Calculated properties

formula & symmetry & case & experiment & functional & result \\
\hline
AlGaB4N6 & Pm & - & - & r2SCAN meta-GGA & lattice constant a 4.781 Å; lattice constant b 2.765 Å; length of lattice vector c 6.831 Å \\
(10$\bar{1}$0) Ag$_4$Bi$_2$Ca surface & R$\bar{3}$m & 7.0 Å thick & - & DFT (PBE) & specific surface energy 0.6 J/m2 \\
tetragonal zirconium oxide & - & - & volume 11.16 Å³/atom (diffraction) & PET-OMAD-S (machine-learned potential) & volume per atom 11 Å³ per atom \\
Al$_4$CuRu & I422 & - & - & DFT (PBE) & lattice constant a 5.996 Å; length of lattice vector c 5.169 Å; volumetric mass density 4.870 g cm⁻³; ⟨d$_{NN}$⟩ 2.564 Å; average distance between Cu and its 10 nearest neighbours 2.568 Å \\